La8Ni4Br7 (C2/m): theory against experiment

Volume
- calculated, DFT (r2SCAN): 27.75 Å³/atom
- measured: 27.15 Å³/atom (293 K, diffraction)